First-principles data

Be2SeTe (P-4m2)
functional: B1WC
calculated smallest direct gap: 2.680 eV

cubic perovskite LiBaF₃
functional: MS2
calculated smallest direct gap: 7.009 eV
measured: optical gap = 10.08 eV (single crystal, VUV absorption edge)

GaAlAs₂ (P2₁/m)
functional: hybrid DFT (HSE06)
calculated smallest direct gap: 0.901 eV

SrSc₂O₄ (Cmcm)
functional: hybrid DFT (HSE06)
calculated smallest direct gap: 4.573 eV

GaAl₃As₃P (Pmm2)
functional: hybrid DFT (HSE06)
calculated smallest direct gap: 2.087 eV

K₂CuIrH₆ (P3̄m1), (0001)-plane biaxial strain: +1%, cell clamped out of plane
functional: DFT-PBEsol
calculated smallest direct gap: 1.711 eV

NaAgS (P6₃/mmc)
functional: PBEsol+D3(BJ)
remark: doubtful: it relaxed to a cell whose proportions differ from the given one's by over 8%
calculated smallest direct gap: 0.251 eV

Ba3P2O2Se6 (P-3m1), -1.5% biaxial strain in the (0001) plane
functional: PBEsol+D3(BJ)
calculated smallest direct gap: 1.074 eV

CsH2N (P21/m)
functional: HSEsol
calculated smallest direct gap: 3.202 eV

In₂Al₂NP₃ (C2)
functional: DFT (r2SCAN)
calculated smallest direct gap: 0.972 eV

Al₅P₄As (I4̄), 2 GPa
functional: DFT-PBEsol
calculated smallest direct gap: 1.776 eV

SrCaTe2 (R-3m)
functional: DD-PBE0
calculated smallest direct gap: 3.487 eV